Computed values

[PBE+U] bismuth manganese nickel oxide BiMn2NiO6 [Cmcm]: V/N = 13.2 Å3/atom
[GFN1-xTB (tight binding)] ordered Sn0.875Si0.125 [P3m1], +0.75% (10-10) biaxial strain: V/N = 32.8 Å3/atom
[r2SCAN meta-GGA] Hf2TiVO8 [Cm], +2% biaxial strain in the (100) plane: V/N = 13.3 Å3/atom
[EAM (force field)] Ag2Cu2Al [Immm], +1.2% biaxial strain in the (100) plane: V/N = 15.4 Å3/atom
[WC] rock-salt germanium selenide [Fm-3m]: V/N = 21.6 Å3/atom; vs observed: GeSe (Pnma): volume = 22.57 Å³/atom (diffraction)
[PET-OMat-S (machine-learned potential)] Cu [Fd-3m]: V/N = 12.5 Å3/atom; vs observed: Cu (Fm-3m): volume = 11.81 Å³/atom (diffraction)
[DFT-LDA] sodium selenide (Na2Se) [P63/mmc], pressurized to 0.5 GPa: V/N = 21.0 Å3/atom; vs observed: Na2Se (Fm-3m) at ambient pressure: volume = 26.31 Å³/atom (diffraction)
[DFT (PBE)] vanadium aluminum nitride VAlN [P4/nmm]: V/N = 11.4 Å3/atom
[MACE-MPA-0 (machine-learned potential)] vanadium dioxide (VO2) [I4/mmm]: V/N = 24.5 Å3/atom; vs observed: VO2 (P21/c): volume = 9.79 Å³/atom (diffraction)
[PET-OMAD-S (machine-learned potential)] Sc3Al2N5 [C2/m], -1.5% biaxial strain in the (100) plane: V/N = 9.9 Å3/atom
[DFT (PBE)] MoSi7C8 [R3m], pressurized to 2 GPa: V/N = 10.7 Å3/atom
[DFT (PBE)] OsPAs [Pmn21], pressurized to 4 GPa: V/N = 15.8 Å3/atom
[optB86b-vdW] WSSe [P-3m1]: V/N = 19.3 Å3/atom
[DFT (PBEsol)] ordered InP0.25As0.75 [Pmm2]: V/N = 27.5 Å3/atom
[DFT (PBE)] Ni2PCl [P-4m2], +1% biaxial strain in the (001) plane: V/N = 16.1 Å3/atom
[PBE+D3(BJ)] ordered MoSSe0.5Te0.5 [P3m1], +1% [11-20] uniaxial strain: V/N = 19.4 Å3/atom